DFT results

tetragonal HfZrPbBaO6 [#99], under 5 GPa pressure by r²SCAN (remark: doubtful) => average electron effective mass 0.82 mₑ
tetragonal ZnCo11O16 [#115] by PBE+U => a 5.757 Å, lattice parameter c 8.140 Å
bilayer Ruddlesden–Popper LNO327 [#63] by PBE+U => a 20.24 Å, lattice parameter b 5.613 Å, lattice parameter c 5.469 Å; vs expt.: a = 20.529, b = 5.446, c = 5.392 Å (Ruddlesden-Popper bilayer (2222), 300 K, Cmcm setting, single crystal XRD, on the paper's own axes)
rhombohedral Zn2Cd3S4Se [#160] by r²SCAN => average electron effective mass 0.15 mₑ